At the HSE06 level, SiSn (P63mc) (+2% biaxial strain in the (0001) plane) shows a calculated minimum direct band gap of 0.518 eV, an elastic strain energy of 10.03 meV per atom and an average in-plane stress (σ_xx + σ_yy)/2 (tensile > 0) of 2.866 GPa. According to r²SCAN, Cu3PSe4 (P-43m) has a minimum optical phonon frequency ω_min at the Γ point (imaginary modes negative) of 58.27 cm-1. At the SevenNet-0 (machine-learned potential) level, NbNiCu2 (Pmmn) (remark: doubtful: it relaxed to a cell whose proportions differ from the given one's by over 8%) shows a cell volume per atom of 13.0 Å³ per atom. At the HSE03 level, GaAl3P2Bi2 (R3m) ((0001)-plane biaxial strain: +1.5%) shows a cell volume per atom of 26.5 Å³ per atom. At the HSE06 level, Cu2NiCo (P4/mmm) shows a cell volume per atom of 12.1 Å³ per atom. According to r²SCAN, AuPd2Sn (P4/mmm) has an electronic density of states near the Fermi level (within about 0.2 eV) of 0.579 states/eV per atom, a Fermi-surface average of v_F of 4.947 10⁵ m/s, a free-carrier plasma energy averaged over all directions of 5.636 eV, a basal-plane Drude plasma energy ħω_p of 5.491 eV, a bare c-axis plasma frequency ω_p,c of 5.917 eV and a direction-averaged ρλ of 9.360 10⁻¹⁶ Ω m². At the GGA-PBEsol level, TiCo4Al3 (I4/mmm) shows an electronic density of states near the Fermi level (within about 0.2 eV) of 0.640 states/eV per atom, a spin polarization around the Fermi energy of 43.53 % and a largest atomic spin magnetic moment of 0.266 μ_B. At the PET-OMat-S (machine-learned potential) level, BaAu4Sb (F-43m) shows a polycrystalline P-wave velocity of 2.656 km/s, an aggregate shear-wave velocity V_S of 0.930 km/s and a Debye temperature Θ_D from the average sound velocity of 110.2 K. At the LDA level, ScAl4As5 (I-4) shows an E_f of -0.50 eV/atom. According to GFN1-xTB (tight binding), B3N2P (Imm2) ((100)-plane biaxial strain: +2.4%) has a cell volume per atom of 8.1 Å³ per atom. At the LDA level, Al5N2P2As (R3m) (-2% uniaxial strain along [1-100]) shows an electronic density of states near the Fermi level (within about 0.2 eV) of 0.063 states/eV per atom. At the GGA-PBEsol level, Mg5ZnSe6 (Cm) shows a polycrystalline P-wave velocity of 4.451 km/s, an aggregate shear-wave velocity V_S of 2.110 km/s and a Debye temperature Θ_D from the average sound velocity of 240.2 K. According to GGA-PBEsol, Al4PAsSb2 (Pmm2) has a minimum optical phonon frequency ω_min at the Γ point (imaginary modes negative) of 54.04 cm-1. At the M05 level, WMo3S6Te2 (P3m1) (+2.4% biaxial strain in the (0001) plane) shows a calculated minimum direct band gap of 2.061 eV. At the r²SCAN level, Ga3B2NSb4 (R3m) shows a calculated electronic band gap of 0.00 eV. At the LDA level, Cd3HgMn2Te6 (P3m1) (remark: not the ground state) shows a calculated electronic band gap of 0.18 eV. At the LDA level, CdSnCl6 (R-3) (remark: doubtful) shows an orientationally averaged effective hole mass (harmonic average) of 2.285 m0. At the LDA level, MgGeAs2O8 (C2/m) shows a calculated minimum direct band gap of 2.070 eV. At the GGA-PBEsol level, hexagonal CdS shows a Tr(κ_L)/3 at 300 K of 14.64 W/m-K, a κ_ph(300 K) perpendicular to the c axis of 14.52 W/m-K, a c-axis lattice thermal conductivity at 300 K of 14.87 W/m-K and an average κ_L at 300 K (isotopically pure) of 15.41 W/m-K. Measurements on it find a thermal conductivity of 16 W/(m K) (300 K), a thermal conductivity of 14 W/(m K) (greenockite, in the basal plane) and a thermal conductivity of 16 W/(m K) (greenockite, along c). At the HSE06 level, IrCu2Al4 (Cmmm) shows a cell volume per atom of 14.4 Å³ per atom. According to r²SCAN, Ag2CuSbTe4 (I-42m) has a minimum optical phonon frequency ω_min at the Γ point (imaginary modes negative) of 36.89 cm-1. According to PET-OMat-S (machine-learned potential), In3GaN4 (R3m) has a cell volume per atom of 15.0 Å³ per atom. At the WC level, NbCu3 (Pm-3m) shows a minimum optical phonon frequency ω_min at the Γ point (imaginary modes negative) of 95.34 cm-1. At the r²SCAN level, Zr2Ir3Cd2 (R-3m) shows an a-axis length of 4.588 Å, a c of 21.74 Å, a D_calc of 12.37 g/cm3, an average nearest-neighbor distance ⟨d_NN⟩ of 2.736 Å, a minimum distance from Ir to its nearest neighbors of 2.681 Å and a d_max from Ir to its first coordination shell of 3.092 Å.